Calculated properties

r2SCAN gives 9R Li (space group R-3m) a V/N of 21.0 A^3/atom. In experiments on it, the volume is 21.06 Å³/atom (20 K, diffraction).
r2SCAN predicts that RbLi4Cu3F12 (space group Im-3) has a V/N of 10.7 A^3/atom.
r2SCAN gives americium (space group Fm-3m) a V/N of 33.7 A^3/atom. In experiments on Am (Fm-3m), the volume is 29.30 Å³/atom (diffraction).
r2SCAN gives AgNiSe3 (space group C2/m) a V/N of 20.3 A^3/atom.
r2SCAN predicts that Zr2CSe (space group R-3m) has a V/N of 16.7 A^3/atom.
r2SCAN+rVV10 gives Pb3OSeS (space group P2_1/m) a V/N of 24.8 A^3/atom.
r2SCAN gives Ru2Rh5Pt2 (space group P-1) a V/N of 14.0 A^3/atom.
r2SCAN predicts that ZnAm6Si2S14 (space group P3) has a V/N of 21.7 A^3/atom.
r2SCAN+U gives Ho2Cu2O5 (space group Pna2_1) a V/N of 12.9 A^3/atom. Experimentally, it has a volume of 13.09 Å³/atom (diffraction).
r2SCAN gives Zr4FeNiAs2 (space group Pm) a V/N of 17.9 A^3/atom.
r2SCAN+rVV10 predicts that Cu6NbWTe8 (space group P-4m2) has a V/N of 25.4 A^3/atom.
r2SCAN predicts that La2Sn (space group Pnma) has a V/N of 32.6 A^3/atom.
r2SCAN gives Mg11Pd4In9 (space group Cmmm) a V/N of 20.4 A^3/atom.
r2SCAN+rVV10 gives Li2C5O5·2H2O (space group C2/c) a V/N of 9.6 A^3/atom. When Li2C5O5·2H2O (C2/c) is measured, the volume is 10.04 Å³/atom (293 K, diffraction).
r2SCAN+rVV10 predicts that Rb2(SH)Br (space group P2_1/m) has a V/N of 31.4 A^3/atom.
r2SCAN gives Cs2BaPbF6 (space group Fm-3m) a V/N of 24.2 A^3/atom.
r2SCAN gives SrSnF6 (space group R-3m) a V/N of 13.7 A^3/atom.
r2SCAN+rVV10 predicts that KTlHg2Cl8 (space group P-1) has a V/N of 28.3 A^3/atom.
r2SCAN predicts that KNbMoO6 (space group P3) has a V/N of 15.6 A^3/atom.
r2SCAN predicts that Ti4Nb3Sn (space group P4/mmm) has a V/N of 17.9 A^3/atom.
r2SCAN predicts that K2ReO3 (space group P63/mcm) has a V/N of 17.9 A^3/atom.
r2SCAN gives Ac2CdZrO6 (space group P2_1/c) a V/N of 15.1 A^3/atom.
r2SCAN predicts that Y4ZrIr5 (space group P4/mmm) has a V/N of 19.5 A^3/atom.
r2SCAN gives HfNb3Zn8 (space group P3m1) a V/N of 15.1 A^3/atom.